DFT results

BP (11-20) in R-3m, No. 166, 4.8 Å film | PBE | mean distance to the closest neighbouring atom 1.797 angstrom | vertical distance between the film's topmost and bottommost nuclei 3.470 angstrom | shortest interatomic distance 1.658 angstrom
RuIr in P-6m2, No. 187, H_{i}^0, 36-atom cell, Ir-rich | LDA (remark: doubtful: it includes the strain energy of another functional's geometry) | formation enthalpy 0.22 eV
Mg2Zn3Cd3O8 in Pm | WC | E_f -1.63 eV per atom
Ti2CN in R-3m, B substituting for N, 1 in 7 | PBEsol | length of lattice vector a 3.016 angstrom | cell length c 14.78 angstrom | mean dopant–neighbour distance over the 6 closest atoms 2.168 angstrom | atomic volume change ΔΩ/Ω0 1.198 %
HfZr4N5 in C2/m, O substituting for N (site 2 of 3), 1 in 15 | PBE | density of states within about 0.4 eV of the Fermi energy 0.319 states/eV per atom
Ca2Au2Pb in P4/mbm, (100) surface, 4.0 Å film | LDA (remark: doubtful) | density of states within about 0.2 eV of the Fermi energy 0.569 states/eV per atom
PbHfO3 in Pnma, (001) surface, 5.8 Å film | LDA | CBM depth below vacuum 2.03 eV
InGaAl4As6 in C222, No. 21 | PBEsol | directionally averaged hole effective mass (harmonic mean) 0.181 m0 | Hill shear modulus 37.34 GPa | E_Hill 94.87 GPa | Γ-point frequency of the computational cell's topmost phonon branch 374.1 cm⁻¹ | mixing enthalpy with respect to I-4m2 GaAl2As3 and I-4m2 InAl2As3 0.523 meV atom⁻¹ | Hill-averaged Poisson ratio 0.270
SnO, sheet | LDA | length of lattice vector a 3.319 angstrom | cell parameter along the b axis 3.623 angstrom | thickness between the outermost atoms 2.678 angstrom
Si2CGe (11-20) in P3m1, No. 156, 8.6 Å film | LDA | mean distance to the closest neighbouring atom 2.048 angstrom | vertical distance between the film's topmost and bottommost nuclei 8.521 angstrom | shortest interatomic distance 1.750 angstrom
CaCu5-type LaCo5 | r2SCAN | density of states within about 0.4 eV of the Fermi energy 1.145 states/eV per atom | near-EF spin polarization -75.75 % | highest spin magnetic moment among all atomic sites 1.686 Bohr magnetons [measured: ordered moment = 1.6 μB (for Co, 293 K, time-of-flight neutron powder diffraction)]
Sn, film with its surfaces parallel to the (100) planes, about 12 Å thick | PBEsol | work function φ 4.04 eV
Na4MgAu in I422, neutral Au vacancy, 24-atom cell, from the pure elements | PET-OMAD-S (machine-learned potential) | formation enthalpy 1.29 eV
ordered Cd0.5Zn0.5Te in R3m, No. 160, Ga_{Cd}, 1 in 7 | r2SCAN+D3(BJ)-ATM (remark: doubtful) | substitutional energy 1.10 eV
NaYF4 (11-20) in R-3m, No. 166, 5.9 Å film | PBE | surface energy σ 0.46 J m⁻²
Sc3Y2InAl3N9 in P31m | PET-OMAD-S (machine-learned potential) | compression modulus 200 GPa